Ag2BeSiTe4 (#82) by r²SCAN+rVV10 -> γ_min for Γ-point modes with ω > 50 cm⁻¹ 0.49, mode Grüneisen parameter of the highest-frequency zone-center phonon 1.76, dω/dP of the highest Raman-active mode 14.66 cm⁻¹ per GPa, pressure coefficient dν/dP of the highest optical mode at Γ 14.66 cm⁻¹ per GPa, highest zone-centre vibrational wavenumber excluding the longitudinal-optical (LO) shift 438 cm-1, bulk modulus from hydrostatic compression 53 GPa
Nb2NiSi2 (P4/mbm) by r2SCAN meta-GGA -> γ_min for Γ-point modes with ω > 50 cm⁻¹ 1.41, mode Grüneisen parameter of the highest-frequency zone-center phonon 1.41, pressure coefficient dν/dP of the highest optical mode at Γ 3.62 cm⁻¹ per GPa, highest zone-centre vibrational wavenumber excluding the longitudinal-optical (LO) shift 520 cm-1, dω/dP of the highest Raman-active mode 3.62 cm⁻¹ per GPa, bulk modulus from hydrostatic compression 202 GPa
AcGe2 (#141) by r2SCAN meta-GGA -> γ_min for Γ-point modes with ω > 50 cm⁻¹ 0.32, mode Grüneisen parameter of the highest-frequency zone-center phonon 1.40, pressure coefficient dν/dP of the highest optical mode at Γ 4.06 cm⁻¹ per GPa, highest zone-centre vibrational wavenumber excluding the longitudinal-optical (LO) shift 190 cm-1, dω/dP of the highest Raman-active mode 4.06 cm⁻¹ per GPa, bulk modulus from hydrostatic compression 65 GPa
zinc indium telluride (#82) by r²SCAN+rVV10 -> γ_min for Γ-point modes with ω > 50 cm⁻¹ -0.44, mode Grüneisen parameter of the highest-frequency zone-center phonon 1.18, dω/dP of the highest Raman-active mode 6.80 cm⁻¹ per GPa, pressure coefficient dν/dP of the highest optical mode at Γ 6.80 cm⁻¹ per GPa, highest zone-centre vibrational wavenumber excluding the longitudinal-optical (LO) shift 182 cm-1, bulk modulus from hydrostatic compression 32 GPa; vs measured: highest zone-centre phonon 171 cm⁻¹ (far-infrared reflectivity)